## Sr2MgMoO6 in I4/m
DD-r²SCANH with spin-orbit coupling results
calculated E_gap: 4.3 eV
experiment: band gap = 2.7 eV (powder, diffuse reflectance)

## Li₃Zn₄GaAl₂Si₁₀S₁₀ in No. 12
r²SCAN+rVV10 results
atomic volume: 20 A^3/atom

## Na₃VO₄ (sodium vanadium oxide) in No. 74
DFT (r2SCAN) results
formation energy per atom: -2.3 eV atom⁻¹
experiment: Na3VO4 (phase not stated): formation enthalpy = -1757.9 kJ/mol (298 K)

## Ba₁₈Y₁₁BiMo₆O₅₄ in No. 12
DFT (r2SCAN) results
atomic volume: 16 A^3/atom

## HgInAsSe in No. 160
r²SCAN+rVV10 results
formation energy per atom: -0.3 eV atom⁻¹

## Hf₃Ta₅C₆N₃ in No. 162
DFT (r2SCAN) results
formation energy per atom: -1.0 eV atom⁻¹

## Na2YRu4P4 in I4/mmm
DFT (r2SCAN) results
formation energy per atom: -0.9 eV atom⁻¹

## Os₄PbSb₁₂ (osmium lead antimonide) in No. 204
DFT (r2SCAN) results
volumetric mass density: 9.71 g/cm³
energy relative to the most stable decomposition products: 46 meV atom⁻¹
atomization energy per atom: 3.84 eV atom⁻¹
DOS at the Fermi level: 1.04 per eV per atom

## Zr₃N₄ (zirconium nitride) in No. 166
DFT (r2SCAN) results
atomic volume: 12 A^3/atom
experiment: Zr3N4 (I-43d): volume = 10.94 Å³/atom (diffraction)

## Co-Ru-Pt-Al compound CoRu₂Pt₂Al₄ in No. 139
DFT (r2SCAN) results
maximum magnetic moment on an individual atom: 0.78 Bohr magnetons
net magnetization: 0.00 T
absolute DOS spin polarization at E_F: 0.00 %
energy gain of the FM state over the most stable alternative spin configuration: -13 meV per magnetic atom

## Cu₂HgSnTe₄ (copper mercury tin telluride) in No. 62
r²SCAN+rVV10 results
net magnetic moment μ: 0.0 μ_B/atom

## Al2SnS4 in Cccm
r²SCAN+rVV10 results
atomic volume: 22 A^3/atom